Calculated properties

| crystal | symmetry | case | functional | remark | result | observed |
|---|---|---|---|---|---|---|
| Mg7FeO8 (magnesium iron oxide) | Fm-3m | hydrogen at an interstitial site | r2SCAN+U | - | binding energy of an extra hydrogen atom to the host lattice -3.03 eV; volume change on inserting one H atom 5.4 Å³; change in total magnetic moment of the cell on adding one H atom 1 μB | - |
| strontium selenogallate | Fddd | - | HSE06 | - | theoretical direct band gap 3.07 eV | - |
| Ag2SiSeS2 | Cmc21 | - | r2SCAN | - | V/N 22.6 Å³/atom | - |
| SnZn2SiAs4 | I-42m | - | the study of doping limits (r2SCAN+rVV10, against HSE06's band edges) | - | p-type pinning energy relative to the VBM -0.30 eV; depth of the n-type pinning level below the bottom of the conduction band -0.27 eV | - |
| Sc3VO (scandium vanadium oxide) | P4/mmm | - | r2SCAN | - | bulk modulus B_0 97 GPa | - |
| Cu2CdZrO4 (copper cadmium zirconium oxide) | P2/c | - | r2SCAN | - | crystallographic density D_x 5.79 g/cm3; formation energy ΔE_cp relative to the most competing phases 73 meV atom⁻¹; atomization energy per atom 5.08 eV/atom | - |
| C54 TiGe2 | Fddd | (311) surface, slab: large | BEEF-vdW, on RPBE's structures | - | energy of adsorption E_ad of hydrogen at the BEEF-vdW level 0.05 eV; energy of adsorption E_ad of nitrogen at the BEEF-vdW level -0.71 eV; ΔE_H* − ΔE_N* from BEEF-vdW 0.76 eV | - |
| TlAuS2 (thallium gold sulfide) | P4bm | - | r2SCAN | - | bulk modulus B_0 28 GPa | - |
| RbLa2Ti2TaO10 | P21/c | - | r2SCAN | - | theoretical band gap E_g 3.12 eV | - |
| Li2UW2O10 | P-1 | (100) surface | r2SCAN | - | ionization energy 7.51 eV | - |
| 2H-copper aluminum oxide | P63/mmc | - | r2SCAN+U | - | V/N 9.9 Å³/atom | volume 9.99 Å³/atom (diffraction) |
| Pd9Te4 (palladium telluride) | P21/c | (10-1) facet | RPBE | - | specific surface energy 0.49 J/m2 | - |
| Zr2Si3Se | Cmcm | - | r2SCAN | - | V/N 17.7 Å³/atom | - |
| Sc3C2Cl | P63/mmc | - | r2SCAN | - | shear modulus 70 GPa; tensile modulus 173 GPa | - |
| Sn3Pb7Au3Pt7Zr7Sc3 | R3m | - | r2SCAN+rVV10 | - | crystallographic density D_x 11.28 g/cm3; formation energy ΔE_cp relative to the most competing phases 18 meV atom⁻¹; atomization energy per atom 5.57 eV/atom | - |
| Sr2Pd6Si (strontium palladium silicide) | R-3m | - | r2SCAN | - | E_form -0.71 eV/atom | - |
| Ge24N31H | R3m | (10-11) facet | r2SCAN | - | specific surface energy 1.33 J/m2 | - |
| Ba3Ir2O9 (barium iridium oxide) | P63/mmc | - | r2SCAN | - | magnetization M 0.00 μB per atom | - |
| MnRhGe (manganese rhodium germanide) | Ima2 | - | r2SCAN | - | theoretical band gap E_g 0.00 eV | - |
| Mg3Sc6Hf2Te16 (magnesium scandium hafnium telluride) | P-3m1 | - | r2SCAN+rVV10 | - | shear modulus 21 GPa; tensile modulus 53 GPa | - |
| ThTe2 | Pnma | - | r2SCAN+rVV10 | - | V/N 31.5 Å³/atom | - |
| aluminum fluoride | P-1 | - | r2SCAN | with most of the surface rearranged | Wulff-averaged surface energy 0.74 J/m2; fraction of the Wulff shape covered by the predominant {hkl} family 54 %; Wulff shape flatness 2.05; Wulff shape elongation 1.17; sphericity of the equilibrium crystal shape 0.77; ΔE_f (5 nm particle) -3.758 eV/atom | - |
| Li2MnN (lithium manganese nitride) | P6/mmm | - | r2SCAN | - | crystallographic density D_x 3.07 g/cm3; formation energy ΔE_cp relative to the most competing phases 0 meV atom⁻¹; atomization energy per atom 3.30 eV/atom; DOS at E_F 0.14 per eV per atom | - |
| Ni3Se4O15 | C2/c | - | r2SCAN+U+rVV10 | - | shear modulus 32 GPa; tensile modulus 81 GPa | - |